DFT results

With DFT-r2SCAN, we obtain for Sc3Al5O12 (space group Ia-3d, cubic) an electrons' distance to the next band at their edge of 0.20 eV, a holes' least distance to the next band, among the states near their edge of 0.00 eV, a hole mass in the lightest direction of 4.11 mₑ, a hole mass in the heaviest direction of 4.11 mₑ, a distance from the holes' edge to the other spin's of 0.00 eV and a holes' distance to the next band at their edge of 0.00 eV.
Calculations on NaFe2Mo2O8(OH)·H2O (space group Cm, monoclinic) with DFT-r2SCAN yield a volume of 11.4 Å³/atom.
With DFT-r2SCAN, we obtain for Sc2HfO5 (space group Cmcm, orthorhombic) (gap: G0W0, wavelength: 355, thickness: 500) a calculated Kane energy of the transition across the least direct gap of 0.68 eV.
Calculations on the (214) surface of Sc4NiAu3 (space group P4/mmm) (no spin) with DFT-r2SCAN yield a surface energy of 1.33 J/m2.
With DFT-r2SCAN, we obtain for Ba3Pt4In4 (space group I-43m) a calculated band gap of 0.00 eV.
With evGW0 from r²SCAN, we obtain for BaSr2MgSi2O8 (space group P-3m1, trigonal) a least direct gap by evGW0 of 8.43 eV.
Calculations on TlSbP2Se6 (space group P21, monoclinic) with r²SCAN+rVV10 yield a volume of 27.0 Å³/atom.
Calculations on MgIn2S4 (space group Fd-3m, cubic) with ensemble Monte Carlo (on r²SCAN's valleys corrected by HSE06) yield a maximum drift velocity of electrons of 1.25 10⁷ cm/s, a field at which electrons reach 90% of their maximum velocity of 180 kV/cm, an electron mobility along the field by Monte Carlo of 120 cm²/(V s), a mean energy of electrons at 100 kV/cm of 0.061 eV, a mean velocity of electrons over their first 50 nm at 100 kV/cm of 0.75 10⁷ cm/s and a drift velocity of electrons at 100 kV/cm of 0.79 10⁷ cm/s.
Calculations on Na2In2GeS6 (space group Cc, monoclinic) with DFT-r2SCAN yield a volume of 25.7 Å³/atom. As measured, Na2In2GeS6 (Cc) has a volume of 25.07 Å³/atom (293 K, diffraction).
With DFT-r2SCAN, we obtain for Co3PdO6 (space group P2/m, monoclinic) a volume of 9.7 Å³/atom.
Calculations on orthorhombic WP with the bands' velocities (r²SCAN, with PBEsol's spin-orbit correction) yield a plasma energy in r2SCAN of 3.55 eV.
With r²SCAN+D4, we obtain for δ-GaSe (space group P63mc, hexagonal) a shear modulus of 19 GPa and a Young's modulus of 47 GPa.
With r²SCAN+U, we obtain for CsNiCrF6 (space group Imma, orthorhombic) a bulk modulus of 63 GPa.
Calculations on Ag2ZnSiO4 (space group Pc) with a fit to the RPA's screening (on r²SCAN's bands) yield an inverse range of the screening of 1.40 Å⁻¹.
Calculations on Zn2Al2S5 (space group C2, monoclinic) with DFT-HSE06 yield a formation energy of -1.10 eV/atom.
Calculations on KScO2 (space group R-3m, rhombohedral) with DFT-r2SCAN yield a shear modulus of 69 GPa and a Young's modulus of 172 GPa.
Calculations on TaPt3 (space group Pmmn, orthorhombic) with DFT-r2SCAN yield a density of 20.40 g/cm³, an energy above competing phases of -73 meV/atom, a cohesive energy of 7.01 eV/atom and a states at Fermi level of 0.50 per eV per atom.
With DFT-HSE06, we obtain for PrGeO (space group R-3m, rhombohedral) (remark: 4f levels left out) a calculated band gap of 0.98 eV.
With DFT-HSE06, we obtain for Cu2InGaO4 (space group P-3m1) a calculated band gap of 1.87 eV.
With DFT-r2SCAN, we obtain for the (20-21) surface of SrPd3Zn2 (space group P6/mmm) a work function of 3.59 eV.
With DFT-HSE06, we obtain for YSb3Te6 (space group R3m, rhombohedral) a calculated band gap of 0.73 eV.
With DFT-r2SCAN, we obtain for a (21-31)-oriented surface of Ag6In (space group R-3, rhombohedral) a work function of 4.35 eV.
Calculations on MgHgSnSiP4 (space group I-4, tetragonal) with r²SCANh yield a net magnetic moment of 0.00 μB/atom.
With DFT-r2SCAN, we obtain for a (112)-oriented surface of Mo7Tc (space group P4/mmm, tetragonal) a surface energy of 2.97 J/m2.
Calculations on AgCuCdGeSe4 (space group I-4) with DFT-r2SCAN yield a lattice thermal conductivity in its best direction at 300 K by the Boltzmann equation in r2SCAN of 1.35 W/(m K).
With Meep, on r²SCAN+rVV10, we obtain for GdPt2Si2 (space group P4/nmm, tetragonal) a wire-grid extinction ratio at 365 nm of 22.6 dB and a wire-grid transmittance at 365 nm of 66 %.
Calculations on half-Heusler LiMgBi with MPB, on r²SCAN+rVV10 with the gap of HSE06 yield a shortest wavelength at which a waveguide's dispersion is anomalous of 1277 nm.
With r²SCAN+rVV10, we obtain for Ge2TeSe (space group R-3m, rhombohedral) a shear modulus of 49 GPa and a Young's modulus of 114 GPa.
Calculations on a (0001)-oriented surface of BaCa2MgSi2O8 (space group P-3, trigonal) with r²SCAN+rVV10 yield an ionization energy of 5.82 eV.
Calculations on full-Heusler Co2MnSn with DFT-r2SCAN yield a volume of 13.2 Å³/atom. Experiment gives it a volume of 13.57 Å³/atom (diffraction).
With Boltzmann transport at a constant relaxation time (r²SCAN's bands fitted to HSE06's, with spin-orbit coupling), we obtain for zinc-blende GeSi (temperature: 300, bands: hse06, doping: 19) a Seebeck coefficient with 10¹⁹ electrons per cm³ at 300 K from the bands alone of -313 μV/K, a conductivity mass with 10¹⁹ electrons per cm³ at 300 K of 0.28 mₑ, a complexity factor with 10¹⁹ electrons per cm³ at 300 K of 8.0, a peak power factor with electrons at 300 K for 10 fs of 17.3 μW/(cm K²), a peak power factor with electrons at 300 K for 10 fs along the best axis of 17.3 μW/(cm K²) and a ratio of the best axis's peak power factor with electrons at 300 K to the worst axis's at that doping of 1.0.
With Boltzmann transport with scattering in proportion to the density of states (r²SCAN's bands fitted to HSE06's, with spin-orbit coupling), we obtain for In2Te2S (space group Imm2) (temperature: 600, bands: hse06, doping: 19) a Seebeck coefficient with 10¹⁹ electrons per cm³ at 600 K, with scattering in proportion to the density of states of -114 μV/K and a Seebeck coefficient with 10¹⁹ holes per cm³ at 600 K, with scattering in proportion to the density of states of 236 μV/K.